Q: What does PBEsol+SOC give for Cs2 F6 Ru1 (space group No. 164)?
A: The computed energy band gap is 0.0 eV.

Task: estimate the SCAN result for orthorhombic InAgO (space group Cmme) (at p = 2.5 GPa).
Answer: N(E) within ~0.4 eV of E$_{F}$ 0.125 states/eV per atom

Task: estimate the TM result for tetragonal BaAg$_{2}$As$_{2}$ (space group I4/mmm) (at p = 4 GPa).
Answer: N(E) within ~0.2 eV of E$_{F}$ 0.394 states/eV per atom

Task: estimate the DFT-PBEsol result for orthorhombic CaLaCuSSe$_{2}$ (space group Cmcm) (remark: without LO-TO splitting).
Answer: highest-frequency Γ mode without LO–TO splitting 271 cm-1

Q: What does DFT-HSE06 give for monoclinic AlGaSSe$_{2}$ (space group Cm) (57% unlike-species pairs, Cm ordering)?
A: The ρ is 3.887 g cm⁻³, the average nearest-neighbor distance is 2.289 Å, the unit-cell edge length a is 6.787 Å, the unit-cell edge length b is 11.41 Å, the unit-cell parameter c is 6.786 Å and the β (conventional cell) is 111.2 °.

Q: What does PET-OMat-S+D3(BJ) (machine-learned potential) give for skippenite (Bi$_{2}$Se$_{2}$Te) (space group R-3m)?
A: The average volume per atom is 30 Å3/atom.
When it is measured, the volume is 29.43 Å³/atom (diffraction).

Task: estimate the DFT-r2SCAN result for hexagonal Fe$_{2}$Pd$_{7}$ (space group P-62m).
Answer: magnetic moment per atom 1.0 μB/atom

Task: estimate the AM05 result for MgSn2Bi2 (space group R-3m).
Answer: minimum optical phonon frequency ω$_{min}$ at the Γ point (imaginary modes negative) 52.18 cm-1

Q: What does B1WC give for tetragonal Ag$_{2}$MgGeS$_{4}$ (space group I-42m)?
A: The computed energy band gap is 1.9 eV.

Q: What does HSE06+D3(BJ) give for monoclinic TaPt$_{3}$Se$_{8}$ (space group C2/m) (at p = 8 GPa)?
A: The N(E) within ~0.4 eV of E$_{F}$ is 0.250 states/eV per atom.

Q: What does r2SCAN+SOC give for InPd6Te (space group P4/mmm)?
A: The formation enthalpy is -0.3 eV/atom.

Q: What does LAK give for tetragonal ScRhPtSn (space group I-4m2) (+4.5% (110) biaxial strain)?
A: The N(E) within ~0.2 eV of E$_{F}$ is 0.424 states/eV per atom and the average electron speed at the Fermi level is 2.851 10⁵ m/s.